First-principles data

- beta-silicon nitride (space group No. 176), biaxial ε∥ = -0.5%, (0001) plane: GFN1-xTB (tight binding) calculated Eg (direct) 5.335 eV; vs experimental value: unstrained Si3N4 (Fd-3m): band gap 4.85 eV (powder, soft X-ray emission and absorption)
- CoNi3Al4 (space group Im-3m), -1% biaxial strain in the (001) plane: SevenNet-0 (machine-learned potential) total energy per atom referenced to zero strain 0.690 meV atom⁻¹, mean in-plane normal stress in the tension-positive convention -0.915 GPa
- NiCuIn3 (space group No. 156), under uniaxial strain of -1.5% in the [1-100] direction, other dimensions fixed: PBEsol electronic density of states near the Fermi level (within about 0.2 eV) 0.223 states/eV per atom, total energy per atom referenced to zero strain 2.043 meV atom⁻¹, stress along the uniaxial loading direction (positive for tension) -2.277 GPa
- In2AsSb (space group No. 26): PBE energy relative to the ordered P3m1 structure -10.00 meV atom⁻¹